We ran DFT (r2SCAN) on KMnCuAs2 [I-4m2] and found that its volume is 22 Å³/atom.
We ran rev-vdW-DF2 on GaBiCs₂Br₆ [C2/m] and found that its volume is 38 Å³/atom.
When CON2S2 [P21/m] is calculated with r²SCAN+D4, the volume is 16 Å³/atom.
When RbGeICl2 [Cm] is calculated with DFT (r2SCAN), the volume is 37 Å³/atom.
When AgRa₃O₄ [Pmmm] is calculated with DFT (r2SCAN), the volume is 21 Å³/atom.
We ran r²SCAN+D4 on C₄N₂Cl₈ [P1̄] and found that its volume is 21 Å³/atom.
We ran r²SCAN+D4 on ZrI3 [C2/c] and found that its volume is 39 Å³/atom. When ZrI3 (P63/mcm) is measured, the volume is 37.78 Å³/atom (diffraction).
When scandium bromide [C2/c] is calculated with r²SCAN+rVV10, the volume is 30 Å³/atom.
We ran DFT (r2SCAN) on ZnCu₂Cl₄ [I4̄] and found that its volume is 21 Å³/atom.
When InAgTb [P6₃/mmc] is calculated with DFT (r2SCAN), the volume is 23 Å³/atom.
We ran DFT-PBE on Co2H [Pnnm] and found that its volume is 8 Å³/atom.
We ran DFT-PBE on RbLiBe2Cl6 [P1] and found that its volume is 25 Å³/atom.
We ran DFT (r2SCAN) on Al₁₃Th₇ [P6̄] and found that its volume is 24 Å³/atom.
We ran DFT (r2SCAN) on BeLiH₃ [R3̄] and found that its volume is 9 Å³/atom. Experimentally, BeLiH3 (Pnma) has a volume of 6.30 Å³/atom (diffraction).
When PbCdNa [P6̄2m] is calculated with DFT (r2SCAN), the volume is 26 Å³/atom.
When Cs2AcCl5 [Cmcm] (no spin) is calculated with DFT-PBE, the volume is 39 Å³/atom.
We ran DFT (r2SCAN) on NbMnH7 [C2/c] and found that its volume is 9 Å³/atom.
When Lu₂Ge₂As₂Se₃ [P3̄m1] is calculated with r²SCAN+D4, the volume is 26 Å³/atom.
We ran DFT-PBEsol on AlAuLa [Imm2] and found that its volume is 23 Å³/atom.
When CaP2O4F4 [C2/c] is calculated with r²SCAN+rVV10, the volume is 11 Å³/atom.
When MnVWO6 [P42nm] is calculated with r²SCAN+U, the volume is 11 Å³/atom.
We ran DFT-PBE on InVTi₂ [P4₂/mmc] and found that its volume is 17 Å³/atom.
We ran DFT (r2SCAN) on YRhP [P-62m] and found that its volume is 17 Å³/atom.
We ran hybrid DFT (HSE06) on SnCu₂Cs₂Se₄ [C222] and found that its volume is 30 Å³/atom.
We ran r²SCAN+rVV10 on CrNaCl₂ [P2/c] and found that its volume is 25 Å³/atom.
When Cu₅LuS₄ [Pmc2₁] is calculated with DFT (r2SCAN), the volume is 16 Å³/atom.
When SnCu₂Br₆ [C2] is calculated with r²SCAN+rVV10, the volume is 27 Å³/atom.
When MnFeCo3 [C2/m] is calculated with DFT (r2SCAN), the volume is 12 Å³/atom.
When Sb2O3 [P63] is calculated with DFT-PBE, the volume is 28 Å³/atom. Experimentally, Sb2O3 (Fd-3m) has a volume of 17.17 Å³/atom (diffraction).
When ZrMnGeH [P4/nmm] is calculated with DFT (r2SCAN), the volume is 13 Å³/atom.
When La₄O₄SeS [C2/m] is calculated with DFT-PBE, the volume is 20 Å³/atom.
When Mg₂Ba₃Sb₂Te₂ [R3̄m] is calculated with r²SCAN+rVV10, the volume is 37 Å³/atom.